Computed values

| Crystal | Symmetry | System | Functional | Volume per atom [A^3/atom] | expt. |
|---|---|---|---|---|---|
| Co2N | Pnnm | +0.8% biaxial strain in the (001) plane | r2SCAN+rVV10 | 8.9 | unstrained Co2N (Pnnm): volume 9.52 Å³/atom (diffraction) |
| calcite (CaCO$_{3}$) | - | pressurized to 7.5 GPa | SevenNet-0+D3(BJ) (machine-learned potential) | 11.3 | CaCO3 (R-3c) at ambient pressure: volume 12.27 Å³/atom (diffraction) |
| Hf3SnC | Pm-3m | - | LAK | 18.7 | - |
| GeAs$_{4}$STe$_{6}$ | P-3m1 | - | rVV10 | 28.2 | - |
| titanium tin platinum selenide TiSnPtSe$_{6}$ | P312 | pressurized to 3 GPa | r2SCAN+rVV10+SOC | 22.3 | - |
| NbFeSb half-Heusler | - | - | PBEsol | 17.0 | - |
| Mg4TaNbN6 | Cm | - | PBEsol | 13.1 | - |
| cesium vanadium telluride CsVTe$_{2}$ | C2/c | - | LDA | 36.2 | - |
| niobium zirconium carbide NbZrC | P3m1 | - | LDA | 14.8 | - |
| intermetallic Hf$_{2}$TiAg | P4/mmm | - | HSE06 | 19.8 | - |
| BaSeI | Immm | - | r2SCAN | 41.7 | - |
| calcium lead fluoride CaPbF$_{4}$ | P4/mmm | - | LDA | 14.4 | - |
| LaRu2GeP | I4mm | - | mBEEF | 17.5 | - |
| YLuSi$_{2}$O$_{7}$ | C2 | - | r2SCAN | 12.8 | - |
| tantalum tungsten boride TaW$_{2}$B$_{6}$ | R-3m | ε_[11-20] = -0.5%, uniaxial | PET-OMAD-S (machine-learned potential) | 8.8 | - |
| intermetallic FrRb$_{2}$Ag$_{3}$Bi$_{2}$ | R-3m | - | PET-MAD-S 1.6 (machine-learned potential) | 37.1 | - |